DFT results

PET-OMAD-S+D3(BJ) (machine-learned potential) predicts that ZnHg4Se5 (I-4m2) has a V/N of 26.5 A^3/atom.
optB88-vdW predicts that AlGaIn₂P₄ (P3m1) (at 6 GPa) has a V/N of 22.0 A^3/atom.
r2SCAN+D4 predicts that GaS (gallium(II) sulfide) (R3m) has a V/N of 21.6 A^3/atom. As measured, GaS (P63/mmc) has a volume of 21.57 Å³/atom (diffraction).
r2SCAN predicts that Pt4AgCu5 (Pmmm) has a V/N of 13.7 A^3/atom.
PBEsol predicts that AlAsO₄ (aluminum arsenate) (I4̄) has a V/N of 16.4 A^3/atom. Measurements on AlAsO4 (P3121) find a volume of 13.61 Å³/atom (173 K, diffraction).
r2SCAN predicts that BaScSe2 (R-3m) has a V/N of 26.8 A^3/atom.
PBEsol predicts that Zn₄MgSeTe₄ (R3m) has a V/N of 27.8 A^3/atom.
WC gives RhIn2 (Fm-3m) a V/N of 20.8 A^3/atom.